| Compound | Symmetry | Case | Functional | Remark | Result | lab value |
|---|---|---|---|---|---|---|
| Ni1 Sb1 | P6_3/mmc, No. 194 | started as wurtzite | DFT-PBE | - | density of states within about 0.2 eV of the Fermi level 0.746 states/eV per atom; mean Fermi velocity 5.332 10⁵ m/s; energy relative to the P63/mmc structure 312.9 meV/atom | - |
| InS | - | sheet, -2.4% uniaxial strain along a shortest lattice vector | DFT-PBEsol | - | mean distance to the nearest neighbour 2.506 Å; height between the outermost atoms 5.185 Å; shortest distance from S to its first shell of neighbours 2.506 Å; longest distance from S to its first shell of neighbours 2.516 Å; transverse strain in the plane 0.750 % | - |
| In2GaAlO6 | R3 | at 4 GPa | DFT-PBEsol | - | volume 10.7 Å³ per atom | - |
| As1 In3 P2 | P3m1, No. 156 | - | GFN1-xTB (tight binding) | - | lowest optical phonon at the zone centre (negative if imaginary) 29.31 cm⁻¹ | - |
| N2 Ti1 Zr1 | P4/mmm, No. 123 | at 1.5 GPa | PET-OMAD-S (machine-learned potential) | - | volume 10.6 Å³ per atom | - |
| RuB2-type OsB2 | - | - | DFT-PBE | - | density of states within about 0.2 eV of the Fermi level 0.203 states/eV per atom | - |
| Cu1 K2 Sb1 | Cmcm, No. 63 | +2% biaxial strain in the (001) plane, other dimensions held | DFT-PBE | - | calculated smallest direct gap 1.228 eV | - |
| GeSiO4 | I41md | -1% biaxial strain in the (001) plane | rigid-ion Morse (force field) | - | volume 8.8 Å³ per atom | - |
| Ge1 Si1 | P3m1, No. 156 | - | GFN1-xTB (tight binding) | - | volume 23.0 Å³ per atom | - |
| NaSi | C2/c | +1.6% biaxial strain in the (001) plane | HSE06@PBE | - | calculated band gap 1.68 eV | - |
| Al1 La2 Lu1 O6 | C2/m, No. 12 | +1.6% uniaxial strain along [001], other dimensions held | HSE06@PBE | - | calculated smallest direct gap 6.054 eV | - |
| Ga1 O3 Sc1 | R32, No. 155 | +2% biaxial strain in the (0001) plane, other dimensions held | DFT-PBE | - | calculated band gap 3.26 eV | - |
| B2 In1 N3 | Cmc2_1, No. 36 | +1.5% biaxial strain in the (100) plane | DFT-PBE | - | calculated smallest direct gap 0.290 eV | - |
| C1 Pb1 Si1 Sn1 | R3m, No. 160 | at 3 GPa | DFT (LDA) | - | volume 19.3 Å³ per atom | - |
| B1 In1 N2 | P-4m2, No. 115 | - | SCAN | without LO-TO splitting | highest zone-center phonon frequency 893 cm⁻¹ | - |
| Hf1 O5 W1 | C2, No. 5 | +3.6% biaxial strain in the (100) plane, other dimensions held | DFT-PBEsol | - | calculated smallest direct gap 2.208 eV | - |
| Ge1 Si2 Sn1 | P-4m2, No. 115 | +1.6% uniaxial strain along [110] | DFT-PBE | - | lattice constant a 4.146 Å; lattice constant c 5.824 Å; density 4.107 g/cm³; mean distance to the nearest neighbour 2.504 Å; shortest distance from Sn to its first shell of neighbours 2.596 Å; longest distance from Sn to its first shell of neighbours 2.596 Å | - |
| As4 Ba1 O12 Sr1 | P2/m, No. 10 | - | DFT-PBEsol | - | hole mass (harmonic mean over directions) 2.410 m_e | - |
| hexagonal GeO2 | - | at 3 GPa | AM05 | - | volume 13.0 Å³ per atom | GeO2 (P3121) at ambient pressure: volume 13.54 Å³/atom (298 K, diffraction) |
| Nb1 O8 Ti2 W1 | Cm, No. 8 | - | r2SCAN+SOC | - | calculated band gap 0.00 eV | - |
| wurtzite InAs | P6_3mc, No. 186 | - | HSEsol | - | calculated smallest direct gap 0.373 eV | InAs (wurtzite, P63mc): band gap 0.44 eV (nanostructure, 300 K, polarized photocurrent spectroscopy) |
| As3 Ga2 In4 Sb3 | C2, No. 5 | +2.4% uniaxial strain along [001] | PET-OMAD-S+D3(BJ) (machine-learned potential) | - | energy relative to the unstrained cell 2.098 meV/atom; uniaxial stress, positive in tension 1.036 GPa | - |
| Al1 Ga3 N4 | P3m1, No. 156 | +1% biaxial strain in the (10-10) plane | PET-OMat-S (machine-learned potential) | - | energy relative to the unstrained cell 2.705 meV/atom; mean in-plane stress, positive in tension 3.723 GPa | - |
| MgZnSn2O6 | Pm | +1.5% uniaxial strain along [010], other dimensions held | DFT-PBEsol | - | energy relative to the unstrained cell 1.409 meV/atom; uniaxial stress, positive in tension 2.924 GPa | - |
| Hg1 Se2 Te2 Zn3 | Pmm2, No. 25 | +1.5% uniaxial strain along [100] | PBEsol+D3(BJ) | - | hole mass (harmonic mean over directions) 0.110 m_e | - |
| beta-Si3N4 | - | +1.5% uniaxial strain along [11-20] | DFT-PBE | - | lattice constant c 2.921 Å; density 3.112 g/cm³; mean distance to the nearest neighbour 1.747 Å; shortest distance from Si to its first shell of neighbours 1.744 Å; longest distance from Si to its first shell of neighbours 1.756 Å; mean transverse strain -0.396 % | unstrained Si3N4 (β (hP14), P63/m): a = 7.608, c = 2.911 Å; unstrained Si3N4 (β, P63/m): density 3200 kg/m³ |
| fluorite-type TiH2 | - | - | DFT-r2SCAN | - | density of states within about 0.2 eV of the Fermi level 0.553 states/eV per atom; mean Fermi velocity 1.975 10⁵ m/s | - |
| Cl3 I3 La2 | Amm2, No. 38 | - | MACE-MPA-0+D3(BJ) (machine-learned potential) | - | bulk modulus 25 GPa | - |
| MgCdTe2 | P4/mmm | -0.5% uniaxial strain along [001] | PET-OMAD-S (machine-learned potential) | - | volume 26.3 Å³ per atom | - |
| Ca2 Cr1 Cu2 O5 | Cmmm, No. 65 | - | PBE+U | - | lattice constant a 3.974 Å; lattice constant b 19.40 Å; lattice constant c 3.244 Å | - |
| Ga1 In1 N2 | P-6m2, No. 187 | - | PET-OMat-S (machine-learned potential) | - | formation energy 0.06 eV per atom | - |
| Cd4 S1 Se1 Te2 | Pm, No. 6 | at 0.5 GPa | PW91 | - | mean electron effective mass 0.05 electron masses | - |